Simulation summary

A substitutional tin impurity at the silicon site in Pt<sub>6</sub>Ca<sub>2</sub>Si<sub>3</sub> [P31m] (1 of 9 replaced) was studied in BEEF-vdW, where its substitution energy equals 1.02 eV.
Within r2SCAN meta-GGA, Ni<sub>2</sub>WTiHf<sub>2</sub>Si<sub>6</sub> [Cm] is found to have a formation energy of -0.43 eV per atom.
Within DFT (PBEsol), Pt substituting for Cu in Cu2B2S3Se [C2] (1 in 8) is found to have a theoretical widest gap near the Fermi level of 1.017 eV and a theoretical gap between filled and empty levels of 0.000 eV.
Within OFR2, a neutral manganese-site vacancy in Mn<sub>2</sub>SCl<sub>2</sub> [C2/m] (relative to the pure elements, supercell of 30 atoms) (remark: doubtful: it includes the strain energy of another functional's geometry) is found to have a formation energy of 1.82 eV.
Mg<sub>4</sub>N<sub>2</sub>HF [Imma] was studied in DFT (PBEsol), where its median energy of the optical transitions equals 6.203 eV.
Within DFT (PBEsol), a substitutional zinc impurity at the indium site (site 4 of 6) in In<sub>3</sub>PAs<sub>2</sub> [Pm] (1 of 12 replaced) is found to have a theoretical gap between filled and empty levels of 0.000 eV.
A substitutional antimony impurity at the germanium site in Ag<sub>2</sub>MgGeS<sub>4</sub> [Pmn2<sub>1</sub>] (1 of 4 replaced) was studied in r2SCAN meta-GGA, where its substitution energy equals 1.55 eV.
Within vdW-DF, Ru substituting for Fe in Fe2PtNiN [P4/mmm] (1 in 12) is found to have a density of states within about 0.4 eV of the Fermi level of 0.903 states/eV per atom, a spin polarisation near the Fermi level of -48.27 %, a net spin moment of the cell of 35.18 μB and a largest spin moment on one atom of 2.714 μB.
Within MGGAC, the (110) surface of LiScPdSn [F-43m] (9.1 Å film) is found to have a theoretical band gap of 0.00 eV.
A neutral nickel-on-aluminum antisite defect (next to 8 Al and 4 Mo) in Al<sub>5</sub>NiMo<sub>2</sub> [P4/mmm] (relative to the pure elements, supercell of 32 atoms) was studied in DFT (PBEsol), where its formation energy equals 1.00 eV.
a Ni<sub>2</sub>Co<sub>3</sub>Ir(11-20) slab [P3m1] (slab thickness = 5.1 Å) was studied in HSE06 hybrid DFT (remark: doubtful: it includes the strain energy of another functional's geometry), where its surface energy equals 2.01 J/m².
La<sub>4</sub>AsPTe<sub>2</sub> [Pmm2] was studied in HSE03, where its theoretical band gap equals 0.00 eV.
A substitutional nitrogen impurity at the oxygen site (site 1 of 4) in ScLiAs<sub>2</sub>O<sub>7</sub> [C2] (1 of 21 replaced) was studied in r2SCAN+D3(BJ)-ATM, where its net spin moment of the cell equals 1 μB and its largest spin moment on one atom equals 0.659 μB.
Ruddlesden–Popper Ti<sub>2</sub>Sr<sub>3</sub>O<sub>7</sub> [I4/mmm] was studied in MS1, where its theoretical widest gap near the Fermi level equals 2.432 eV and its theoretical gap between filled and empty levels equals 2.432 eV. In experiments on Ti2Sr3O7 (I4/mmm), the band gap is 3.14 eV (powder, UV-visible diffuse reflectance).
Ge substituting for S in 2H-TaS2 [P63/mmc] (1 in 16) was studied in vdW-DF2, where its density of states within about 0.4 eV of the Fermi level equals 0.653 states/eV per atom.
FeZrScGe<sub>2</sub> [C2/m] was studied in HSE12s, where its density of states within about 0.4 eV of the Fermi level equals 0.462 states/eV per atom.